Calculated properties

Compound	Space group	System	Theory	Remark	Average volume per atom [Å³ per atom]	experimental value
TiVCr2N4	Pm	-	MACE-MPA-0 (machine-learned potential)	-	9	-
calcium indium antimonide (CaIn2Sb)	P4/mmm, #123	-	PET-OMat-S (machine-learned potential)	doubtful: it relaxed to a cell whose proportions differ from the given one's by over 8%	28	-
Al2AsGa2N3	Cm, #8	-	PBEsol	-	13	-
CaYSeS	R3m	-	PBEsol	-	22	-
CsRbRuCl4Br2	I-4m2	-	PET-OMat-S (machine-learned potential)	-	32	-
Na2BaPb2Te4	C2/m	-	PBEsol	-	36	-
iron zinc silicide (Fe2ZnSi)	P4/mmm, #123	under uniaxial strain of +4.5% in the [001] direction	TM	-	11	-
Cu2TiSe2Te	Imm2	-1.5% biaxial strain in the (001) plane	HSE06	-	23	-
cobalt platinum palladium silicide (CoPtPdSi3)	P4mm, #99	-	PET-OMat-S (machine-learned potential)	-	13	-
Nb	Im-3m	-	GFN1-xTB (tight binding)	-	19	volume 18.07 Å³/atom (diffraction)
nickel gallium phosphide (Ni5GaP)	P4/mmm, #123	+1.6% isotropic strain within the (100) plane	r2SCAN+rVV10	-	11	-
niobium sulfide (Nb3S5)	P1, #1	-	r2SCAN	-	18	-
strontium yttrium gold sulfide (SrYAuS3)	Cmcm, #63	-	MACE-MPA-0+D3(BJ) (machine-learned potential)	-	22	-
BaCa4Te3Se2	Cm	-	r2SCAN+D4	-	32	-
LiTaO3	R-3c	-	SevenNet-l3i5 (machine-learned potential)	-	11	LiTaO3 (R3c): volume 10.57 Å³/atom (293 K, diffraction)
lithium cerium osmium oxide (LiCe2OsO6)	P21/c, #14	-	PBEsol	-	11	-
tantalum selenide (TaSe5)	Cmcm, #63	+1% isotropic strain within the (100) plane	rVV10	-	26	-
magnesium gold antimonide (Mg4Au3Sb)	I4/mmm, #139	-	HSE12s	-	19	-
manganese nickel germanide (MnNiGe)	P63/mmc, #194	-	r2SCAN	doubtful	13	-
NO2Tl	P3121, #152	-2.4% isotropic strain within the (0001) plane	PBEsol	-	15	-
BiK4Na2Sb	P-6m2, #187	-	PBEsol	-	38	-
cadmium selenide (CdSe)	P63/mmc, #194	NiAs-type starting geometry	SCAN+rVV10	-	23	CdSe (P63mc): volume 28.05 Å³/atom (diffraction)
cesium potassium rhenium bromide (CsKReBr6)	F-43m, #216	-	r2SCAN	not the ground state	34	-
SnGe4Se5	Immm	+2% uniaxial strain along [001]	SOGGA11	-	22	-
BrClO2Tl2	Pmm2, #25	-	MACE-MPA-0+D3(BJ) (machine-learned potential)	-	23	-
intermetallic ScLiIn2	P4/mmm, #123	-	r2SCAN	-	21	-
tungsten ruthenium oxide (WRu3O8)	C2/m, #12	P = 5 GPa	PBEsol	-	10	-
platinum mercury fluoride (PtHgF6)	R-3, #148	under uniaxial strain of -1.6% in the [0001] direction	r2SCAN	-	14	-
ZrTiNi2Si2	P-4m2	-	r2SCAN	-	15	-
15R-ZnS	R3m	-	PET-OMat-S (machine-learned potential)	-	20	volume 19.85 Å³/atom (15-layer polytype, diffraction)
Mo2Al3	I4/mmm	-	rev-vdW-DF2	-	15	-
La6Al2NO	Fm-3m	-	PBEsol	-	25	-